formula & symmetry & system & functional & remark & theoretical band gap [eV] & lab value \\
\hline
InGa2P2As & P3m1 & at 6 GPa & DFT (PBEsol) & - & 0.53 & - \\
Al$_{4}$B$_{4}$Sb$_{5}$As$_{3}$ & P3m1, no. 156 & - & HSE06 hybrid DFT & - & 0.00 & - \\
iron oxychloride & P2/c, no. 13 & -1.5% uniaxial strain along [100] & DFT (PBE) & - & 0.28 & unstrained FeOCl (Pmmn): band gap = 1.9 eV \\
Sr$_{2}$ScS$_{3}$F & I4mm, no. 107 & at 4.5 GPa & HSE06 hybrid DFT & - & 2.76 & - \\
rock-salt lithium bromide & Fm$\bar{3}$m, no. 225 & - & PBE0 & - & 6.99 & band gap = 7.95 eV (NaCl structure) \\
cubic lead zirconate & Pm$\bar{3}$m, no. 221 & started as Pmmm & DFT (PBE) & - & 2.34 & - \\
MgCdHgSe3 & P3m1 & - & DFT-LDA & doubtful: the gap is so narrow that the bands may be crossed or inverted & 0.09 & - \\
Cu$_{2}$GaAlO$_{4}$ & P$\bar{3}$m1, no. 164 & -0.5% uniaxial strain along [11-20] & revTPSS & - & 1.36 & unstrained CuAl0.5Ga0.5O2 (alloy, R-3m): band gap = 2.84 eV (optical absorption) \\
CuNiSb$_{2}$ & P$\bar{3}$m1, no. 164 & - & DFT (PBEsol) & - & 0.00 & - \\
ordered Sn$_{0.125}$Si$_{0.875}$C & Cm, no. 8 & at 9 GPa & DFT (PBEsol) & - & 1.46 & - \\
perovskite magnesium metagermanate & Pnma, no. 62 & +0.5% biaxial strain in the (001) plane & HSE06@PBE & - & 4.61 & unstrained MgGeO3 (Pbca): optical gap = 5.68 eV (polycrystal, 295 K, diffuse reflectance) \\
TiSn3Se8 & C2/m & - & SCAN & - & 0.00 & - \\
PtSi$_{3}$P$_{2}$ & P1, no. 1 & - & DFT (PBEsol) & - & 0.44 & - \\
TiWO$_{5}$ & Amm2, no. 38 & +6.75% shear strain between [100] and [010] & DFT (PBEsol) & - & 0.00 & - \\
CoZnTe$_{2}$ & R3m, no. 160 & +3% uniaxial strain along [1-100], other dimensions held & DFT (PBEsol) & - & 0.00 & - \\
ZnIn & C2/m, no. 12 & - & DFT (PBEsol) & - & 0.00 & - \\